Calculated properties

Er<sub>6</sub>CoBr<sub>10</sub> [P-1, No. 2]
functional: HSE06
remark: 4f levels left out
calculated E<sub>g</sub>: 0.64 eV

NiHfS<sub>3</sub> [R-3, No. 148]
functional: r2SCAN+rVV10
calculated E<sub>g</sub>: 0.99 eV

zirconium oxynitrate (ZrO(NO<sub>3</sub>)<sub>2</sub>) [Pc, No. 7]
functional: r2SCAN+rVV10
calculated E<sub>g</sub>: 3.81 eV

VBSeS<sub>3</sub> [C2/m, No. 12]
functional: r2SCAN+rVV10
calculated E<sub>g</sub>: 0.00 eV

tin(II) nitride (Sn<sub>3</sub>N<sub>2</sub>) [P-3m1, No. 164], no spin
functional: r2SCAN+rVV10
calculated E<sub>g</sub>: 0.00 eV

GeNb2O5 [P-1], no spin
functional: r2SCAN
calculated E<sub>g</sub>: 0.50 eV

HoCoFeCl<sub>7</sub> [P6<sub>3</sub>mc, No. 186]
functional: r2SCAN+U+rVV10
remark: 4f levels left out
calculated E<sub>g</sub>: 2.62 eV

GeSiSe<sub>4</sub> [P2<sub>1</sub>/c, No. 14]
functional: r2SCAN
calculated E<sub>g</sub>: 1.90 eV

BaSbS<sub>2</sub>F [Pnma, No. 62]
functional: HSE06+D3
calculated E<sub>g</sub>: 0.94 eV

Ba4As2Te [Pnma]
functional: r2SCAN+rVV10
calculated E<sub>g</sub>: 1.33 eV

MgTi3B [Pm-3m]
functional: r2SCAN
calculated E<sub>g</sub>: 0.00 eV

TiNbCrMnNi [P4/mmm]
functional: r2SCAN
calculated E<sub>g</sub>: 0.00 eV

Li<sub>2</sub>NiMo<sub>3</sub>N<sub>6</sub> [P6<sub>3</sub>/mcm, No. 193]
functional: r2SCAN
calculated E<sub>g</sub>: 0.00 eV

ZrMoO<sub>5</sub> [P4/n, No. 85]
functional: r2SCAN+rVV10
calculated E<sub>g</sub>: 2.27 eV

yttrium chromite (YCrO<sub>3</sub>) [R3c, No. 161]
functional: r2SCAN+U
calculated E<sub>g</sub>: 3.11 eV

Mg<sub>19</sub>C<sub>2</sub>N<sub>8</sub>TeS<sub>2</sub> [P6<sub>3</sub>/mmc, No. 194]
functional: r2SCAN
calculated E<sub>g</sub>: 1.31 eV

CuCdNb<sub>4</sub>Br<sub>4</sub>F<sub>24</sub> [P-1, No. 2]
functional: HSE06
calculated E<sub>g</sub>: 2.80 eV

Er<sub>4</sub>Mn<sub>3</sub>Rh<sub>13</sub>B<sub>4</sub> [Amm2, No. 38]
functional: r2SCAN
remark: 4f levels left out
calculated E<sub>g</sub>: 0.00 eV

VCrGaN [Pnma, No. 62]
functional: r2SCAN
calculated E<sub>g</sub>: 0.00 eV

Cs<sub>2</sub>TlNiCl<sub>6</sub> [P4/mmm, No. 123]
functional: HSE06
calculated E<sub>g</sub>: 0.18 eV

titanium dioxide-II
functional: HSE06
calculated E<sub>g</sub>: 4.20 eV
measured: TiO2 (Pbcn): band gap = 3.18 eV (powder, nanostructure, valence-loss EELS and UV-VIS diffuse reflectance)

CrV<sub>2</sub>O<sub>5</sub> [Cc, No. 9]
functional: HSE06
calculated E<sub>g</sub>: 2.23 eV

LiFeSe<sub>2</sub> [Pna2<sub>1</sub>, No. 33]
functional: HSE06
calculated E<sub>g</sub>: 2.17 eV

Zn<sub>2</sub>AuInO<sub>4</sub> [R3m, No. 160]
functional: HSE06
calculated E<sub>g</sub>: 1.05 eV